DFT results

Experiment gives TiFe2O5 (Cmcm) a volume of 11.32 Å³/atom (diffraction). TiFe₂O₅ in Cmcm was studied in rigid-ion Morse (force field), where its V/N equals 11.1 Å³ per atom.